{"formula": "Rb2Sb2SSe3", "sg": "P1", "case": "substitutional iodine impurity at the selenium site (site 1 of 3), 1 in 12", "xc": "MS-B86bl", "theoretical largest eigenvalue gap in the neighborhood of the Fermi level [eV]": 0.696, "theoretical ε(lowest unoccupied) − ε(highest occupied) [eV]": 0.696}
{"formula": "magnesium orthosilicate (Mg2SiO4)", "sg": "P-3m1", "case": "substitutional silver impurity at the silicon site, 1 in 4", "xc": "HSE06 hybrid DFT", "theoretical largest eigenvalue gap in the neighborhood of the Fermi level [eV]": 3.069, "theoretical ε(lowest unoccupied) − ε(highest occupied) [eV]": 2.478, "total spin moment ms of the cell [μ_B]": 1, "largest single-site spin moment (m_max) [μ_B]": 0.674, "measured": "undoped Mg2SiO4 (forsterite, Pnma): band gap = 8.8 eV (298 K, approximate value)"}
{"formula": "Ni2Mn3O8 (nickel manganese oxide)", "sg": "C2/m", "xc": "r2SCAN meta-GGA", "theoretical largest eigenvalue gap in the neighborhood of the Fermi level [eV]": 1.367, "theoretical ε(lowest unoccupied) − ε(highest occupied) [eV]": 1.367}
{"formula": "TiSnPtS6 (titanium tin platinum sulfide)", "sg": "Cm", "xc": "HSE06 hybrid DFT", "theoretical largest eigenvalue gap in the neighborhood of the Fermi level [eV]": 1.719, "theoretical ε(lowest unoccupied) − ε(highest occupied) [eV]": 1.719}
{"formula": "Bi2In2Sb2Te9", "case": "substitutional cadmium impurity at the bismuth site in a sheet, 1 in 4", "xc": "r2SCAN meta-GGA", "theoretical largest eigenvalue gap in the neighborhood of the Fermi level [eV]": 0.484, "theoretical ε(lowest unoccupied) − ε(highest occupied) [eV]": 0.000}
{"formula": "Zn3Ta2O8", "sg": "C2/c", "case": "Au substituting for Zn (site 2 of 2), 1 in 6", "xc": "GW (G0W0 from r2SCAN)", "theoretical largest eigenvalue gap in the neighborhood of the Fermi level [eV]": 2.039, "theoretical ε(lowest unoccupied) − ε(highest occupied) [eV]": 2.039, "measured": "undoped Zn3Ta2O8 (C2/c): band gap = 4.5 eV (powder, UV-Vis diffuse reflectance)"}
{"formula": "Sr2MnGe2O7", "sg": "P-421m", "case": "neutral missing oxygen atom (site 1 of 3), 48-atom cell", "xc": "HSE06 hybrid DFT", "theoretical largest eigenvalue gap in the neighborhood of the Fermi level [eV]": 3.533, "theoretical ε(lowest unoccupied) − ε(highest occupied) [eV]": 3.533, "total spin moment ms of the cell [μ_B]": 20, "largest single-site spin moment (m_max) [μ_B]": 4.265, "measured": "undoped Sr2MnGe2O7 (P-421m): band gap = 3.5 eV (powder, diffuse reflectance)"}
{"formula": "monoclinic Ba2BiTaO6", "case": "substitutional rubidium impurity at the barium site, 1 in 8", "xc": "r2SCAN meta-GGA", "theoretical largest eigenvalue gap in the neighborhood of the Fermi level [eV]": 3.146, "theoretical ε(lowest unoccupied) − ε(highest occupied) [eV]": 0.000, "measured": "Ba2BiTaO6 (R-3): band gap = 3.2 eV (film, 40 nm, optical absorption)"}
{"formula": "Ga4Te2SeS", "case": "sheet", "xc": "HSE06 hybrid DFT", "theoretical largest eigenvalue gap in the neighborhood of the Fermi level [eV]": 2.304, "theoretical ε(lowest unoccupied) − ε(highest occupied) [eV]": 2.304}
{"formula": "Ga8Te3Se4S", "sg": "Pm", "xc": "rVV10", "theoretical largest eigenvalue gap in the neighborhood of the Fermi level [eV]": 0.270, "theoretical ε(lowest unoccupied) − ε(highest occupied) [eV]": 0.270}
{"formula": "La3AgSiSe7", "sg": "P63", "xc": "r2SCAN meta-GGA", "theoretical largest eigenvalue gap in the neighborhood of the Fermi level [eV]": 1.952, "theoretical ε(lowest unoccupied) − ε(highest occupied) [eV]": 1.952}
{"formula": "InGa3Al2N6 (indium gallium aluminum nitride)", "sg": "P31m", "case": "substitutional carbon impurity at the nitrogen site (next to 1 Al and 3 Ga), 1 in 18", "xc": "PBEsol+D3", "remark": "doubtful: the moment doesn't fit the electron count, so bands are partly filled on this k-mesh", "theoretical largest eigenvalue gap in the neighborhood of the Fermi level [eV]": 1.824, "theoretical ε(lowest unoccupied) − ε(highest occupied) [eV]": 0.000}
{"formula": "MgVO3 (magnesium vanadium oxide)", "sg": "Cmcm", "case": "substitutional gold impurity at the vanadium site, 25% Au", "xc": "RS-DDH", "theoretical largest eigenvalue gap in the neighborhood of the Fermi level [eV]": 3.673, "theoretical ε(lowest unoccupied) − ε(highest occupied) [eV]": 3.673, "total spin moment ms of the cell [μ_B]": 2, "largest single-site spin moment (m_max) [μ_B]": 0.997}
{"formula": "CdHg2S3 (cadmium mercury sulfide)", "sg": "Cm", "case": "neutral missing mercury atom, 30-atom cell", "xc": "HSE06 hybrid DFT", "theoretical largest eigenvalue gap in the neighborhood of the Fermi level [eV]": 1.181, "theoretical ε(lowest unoccupied) − ε(highest occupied) [eV]": 0.000}
{"formula": "K2NaMnCl6 (potassium sodium manganese chloride)", "sg": "I4/m", "case": "neutral interstitial potassium, 30-atom cell", "xc": "DFT-LDA", "theoretical largest eigenvalue gap in the neighborhood of the Fermi level [eV]": 0.888, "theoretical ε(lowest unoccupied) − ε(highest occupied) [eV]": 0.000}
{"formula": "LiLa2FeO6 (lithium lanthanum iron oxide)", "sg": "R-3", "case": "substitutional zirconium impurity at the lanthanum site, 1 in 8", "xc": "PBE0", "remark": "not the ground state; doubtful", "theoretical largest eigenvalue gap in the neighborhood of the Fermi level [eV]": 3.108}